ZrTiSe2S2 (P2/m)
functional: DFT (LDA)
remark: doubtful: it includes the strain energy of another functional's geometry
ΔEf: -1.39 eV/atom

cesium uranate (I4/mmm)
functional: r2SCANh
calculated Eg^dir: 3.166 eV

TaIr2 intermetallic (Fd-3m)
functional: DFT (r2SCAN)
volume per atom: 15.9 Å3/atom

TaCo6Ag5 intermetallic (Cmmm)
functional: PET-OMat-S (machine-learned potential)
volume per atom: 14.3 Å3/atom

ScNi2 (Fd-3m), -2% uniaxial strain along [001]
functional: DFT (r2SCAN)
mass density: 6.751 g/cm3
mean nearest-neighbor separation: 2.536 Å
shortest bond length from Sc to its first coordination sphere: 2.797 Å
maximum distance from Sc to its first-shell neighbors: 2.961 Å
avg. transverse strain εT: 0.749 %

ScHfP (P4/nmm)
functional: PET-OMAD-S (machine-learned potential)
ΔEf: -1.04 eV/atom

titanium indium nitride Ti2InN (P63/mmc)
functional: DFT-PBEsol
ΔEf: -1.22 eV/atom

chromium chloride CrCl6 (P-31m)
functional: r2SCAN+D3(BJ)
magnetic moment per atom: 0.00 μ_B/atom

hafnium zirconium vanadium sulfide HfZrVS6 (P3m1)
functional: rev-vdW-DF2
largest on-site spin moment: 1.125 μB

niobium telluride Nb5Te4 (I4/m)
functional: DFT-PBEsol
DOS within ~0.2 eV of EF: 0.591 states/eV per atom

silver thiophosphate (Pmn21)
functional: hybrid DFT (HSE06)
lattice constant a: 7.740 Å
b: 6.872 Å
unit-cell parameter c: 6.585 Å
mass density: 4.578 g/cm3
mean nearest-neighbor separation: 2.234 Å
shortest bond length from P to its first coordination sphere: 2.038 Å
expt.: a = 7.647, b = 6.858, c = 6.506 Å (diffraction, on the paper's own axes)

PdRu5Ge3 (Amm2), on the lattice of PdPt5Ge3
functional: DFT-PBEsol
magnetic moment per atom: 0.09 μ_B/atom

barium hafnium lead oxide BaHfPb2O6 (P4mm)
functional: DFT-PBEsol
volume per atom: 14.9 Å3/atom

rhodium manganese nickel selenide RhMnNi2Se8 (C2/m), P = 1 GPa
functional: hybrid DFT (HSE06)
remark: not the ground state
DOS within ~0.4 eV of EF: 0.250 states/eV per atom
spin polarisation near the Fermi level: 37.95 %
largest on-site spin moment: 3.658 μB

C2H6Cl5TaS (Cmc21)
functional: DSH
calculated band gap: 5.10 eV

HfIr5Al4 intermetallic (P4/mmm), ε_[001] = +0.75%, uniaxial
functional: DFT-PBEsol
volume per atom: 14.1 Å3/atom